V-Ir compound VIr₈, (110) surface slab, around 11 Å thick, {100} surface in the parent cubic setting by DFT (PBEsol) -> lattice constant a 3.811 Å, lattice constant b 11.45 Å, mean distance to the nearest neighbour 2.612 Å, height between the outermost atoms 9.326 Å
FeB-type TiSi in Pnma, (110) surface plane, 9.5 Å thick film by DFT (PBEsol) -> work function 4.11 eV
Be₂STe in I-42d by hybrid DFT (HSE06) -> calculated widest gap near the Fermi level 2.995 eV, calculated gap between filled and empty levels 2.995 eV
Zn-Al compound Zn₃Al in R-3m by DFT (PBEsol) -> density of states within about 0.2 eV of the Fermi level 0.299 states/eV per atom, mean Fermi velocity 11.02 10⁵ m/s
VSnS₂Se₂ in P2/m by rev-vdW-DF2 -> mean spacing of the layers 5.711 Å
lanthanum tantalum niobium oxide La₂TaNbO₈ in C2, neutral native tantalum interstitial, 24 atoms/cell by DFT (PBEsol) -> net spin moment of the cell 1 μB, largest spin moment on one atom 0.142 μB
Ca-Zn-Ga compound Ca₆Zn₅Ga in Cmmm by hybrid DFT (HSE06) -> density of states within about 0.4 eV of the Fermi level 0.496 states/eV per atom
LaTaN2O in Pmc21 by DFT (PBEsol) -> calculated smallest direct gap 1.381 eV [observed: LaTaN2O (alloy, Imma): band gap 2.0 eV (optical measurement)]
Sc₄SiTe₃ in I4/mmm, nickel incorporated on the silicon sublattice, 1 in every 4 substituted by BEEF-vdW (remark: doubtful: it includes the strain energy of another functional's geometry) -> substitution energy 1.20 eV
dysprosium iron silicide DyFe₄Si₂ in P4₂/mnm, (100) surface plane, 3.5 Å thick film by DFT (PBEsol) -> work function 4.44 eV
NbTeSeI₂ in C2/m by HSE06+D3 -> calculated smallest direct gap 1.731 eV
Ca₂Cu₂CoO₂S₂ in I4/mmm by hybrid DFT (HSE06) (remark: doubtful) -> net magnetic moment 0.33 μB per atom
Ag₂HgSiOSe₃ in Cm by DFT (r2SCAN) -> mean electron effective mass 0.17 electron masses
titanium ruthenium germanide Ti₄Ru₅Ge in P4/mmm, (101) surface plane, 9.0 Å thick film by rev-vdW-DF2 -> work function 3.77 eV
lithium calcium bromide Li₂CaBr₄ in C2/m, (110) surface plane, 4.0 Å thick film by r²SCAN+D3(BJ) -> calculated band gap 4.92 eV
Pd-Cu-Sn compound Pd₅CuSn₂ in Pbam, neutral tin vacancy defect, 32-atom host supercell, chemical potentials taken from the elemental phases by DFT (LDA) (remark: doubtful: it includes the strain energy of another functional's geometry) -> formation energy 3.12 eV